Simulation summary

Meep, on r2SCAN predicts that L12 Pd3Sn (Pm-3m, no. 221) has a wire-grid polarisation extinction ratio for 193 nm light of 17.8 dB and a transmission of the wire grid at 193 nm of 27 %. r2SCAN predicts that V2GaC MAX phase has a formation energy of -0.6 eV/atom. r2SCAN predicts that GeSiTe3 (P-1, no. 2) has a mass density of 4.25 g cm⁻³, an energy above the convex hull of competing phases of 24 meV atom⁻¹ and an energy of cohesion of 3.14 eV/atom. r2SCAN, Reuss's bound at 300 K predicts that HfZr2C2 (C2/m, no. 12) has a BR (300 K, r2SCAN) of 163.2 GPa. HSE06 predicts that BaAu2GeS4 (I222, no. 23) has a theoretical bandgap of 1.6 eV. r2SCAN, from the optical spectrum predicts that Mn2Pd4AlSn (R-3m, no. 166) has a plasma frequency ωp of the free electrons of 5.86 eV. r2SCAN predicts that an Al8GeO14(110) slab (Pmc21, no. 26) has a work function Φ of 7.0 eV. r2SCAN+D4 gives HfGeTe3 (Pnma, no. 62) a formation energy of -0.6 eV/atom. r2SCAN+rVV10 with independent particles and HSE06's gap, where absorption reaches 1 per μm gives Ga3O3N (R-3m, no. 166) (remark: 0.76 eV above the gap) a photon energy at which the absorption coefficient reaches 1 μm⁻¹ of 4.23 eV. r2SCAN+U predicts that NiAs2O6 (P-31m, no. 162) has a mass density of 5.76 g cm⁻³ and an energy above the convex hull of competing phases of -52 meV atom⁻¹. r2SCAN+U predicts that the (001) surface of Zn3Ni4Sb2O12 (C2/c) has an IP of 5.5 eV. r2SCAN+rVV10 predicts that Rb4As3 (Cmcm, no. 63) has an incompressibility of 17 GPa. r2SCAN gives a La2Pd2Al(100) slab (C2/c, no. 15) a surface energy of 1.0 J m-2. r2SCAN+U gives Ba2MnTiO5 (Ima2) an average volume per atom of 15 Å³ per atom. anisotropic Eliashberg theory in r2SCAN gives BaPd3As (Imma) a Tc (anisotropic Eliashberg, r2SCAN, any SOC correction included) of 0.0 K. r2SCAN predicts that an AcAlO3(211) slab (Pm-3m, no. 221) has a surface energy of 1.6 J m-2. HSE06 predicts that CaSnO3 (R-3) has a theoretical minimum direct band gap of 4.92 eV and a theoretical Eg (with SOC) of 4.65 eV. Experimentally, CaSnO3 (R-3) has a band gap of 4.4 eV (powder, optical absorption). r2SCAN gives SmZrSn (P4/nmm, no. 129) a shear elastic modulus of 38 GPa and a Young's modulus (Y) of 97 GPa. r2SCAN+rVV10 predicts that a Sr3BiN(210) slab (Pm-3m, no. 221) has a surface energy of 1.0 J m-2. r2SCAN+D4 gives GeAs2Te4 (R-3m) a shear elastic modulus of 27 GPa and a Young's modulus (Y) of 65 GPa. G₀W₀@r2SCAN gives CdNbO3Cl (Pnma, no. 62) an onset energy of fast electron-initiated impact ionization (G0W0) of 8.74 eV, a G0W0 onset of fast hole-initiated impact ionisation of 14.1 eV, a one-shot GW lifetime of electrons 15 eV above the bottom of the conduction band of 1.08 fs and a theoretical Eg (G0W0, as used in the ionization rates) of 5.46 eV. r2SCAN gives a CuCdGaS3(110) slab (C2221, no. 20) a surface energy of 0.5 J m-2. r2SCAN gives Nb2Sb4O11 (P-1, no. 2) an incompressibility of 47 GPa. r2SCAN, harmonic gives Ca5Al6O14 (Cmc21) a lowest Γ-point optical phonon frequency (r2SCAN, negative if imaginary) of 68 cm^-1, a r2SCAN maximum zone-center phonon frequency without the nonanalytic correction of 916 cm^-1, a lowest r2SCAN vibrational frequency among modes that double the unit cell (negative for an imaginary mode) of 43 cm^-1, a largest imaginary phonon frequency (r2SCAN, given as negative, 0 if none) of 0 cm^-1, a max. phonon freq. (r2SCAN) of 945 cm^-1 and a r²SCAN mean phonon frequency of 419 cm^-1.